Calculated properties

Task: estimate the r2SCAN+rVV10 result for CsIF (I4/mmm, #139).
Answer: volume per atom 33 Å^3/atom

Q: What does DFT (r2SCAN) give for SbPSO₇ (P1, #1)?
A: The volume per atom is 16 Å^3/atom.

Task: estimate the DFT (r2SCAN) result for SrNiSn4 (Cmcm).
Answer: volume per atom 25 Å^3/atom

Q: What does r2SCAN+rVV10 give for 3R-Nb₂CS₂?
A: The volume per atom is 16 Å^3/atom.
Experiment gives it a volume of 15.76 Å³/atom (diffraction).

Task: estimate the r2SCAN+rVV10 result for Cs₂K₂TiO₄ (I4̄2m, #121).
Answer: volume per atom 26 Å^3/atom

Task: estimate the r2SCAN+rVV10 result for CuAg₅Al₂ (P4/mmm, #123).
Answer: volume per atom 16 Å^3/atom

Task: estimate the DFT (r2SCAN) result for PtCuBe (Cmcm).
Answer: volume per atom 12 Å^3/atom

Q: What does DFT (r2SCAN) give for CaLa3P2Te2 (R-3m)?
A: The volume per atom is 30 Å^3/atom.